Computed values

tetragonal zircon BiVO4 (space group I41/amd) (pressurized to 6 GPa) was studied in DFT (PBEsol), where its static dielectric constant equals 25. Measurements on BiVO4 (C2/c) at ambient pressure find a static permittivity of 68 (polycrystal, microwave measurement at 5 GHz).

Within revPBE+D3(BJ), wurtzite AlP (under biaxial strain of +2% in the (0001) plane) is found to have a static dielectric constant of 10. As measured, unstrained AlP (F-43m) has a static permittivity of 9.8 (compilation).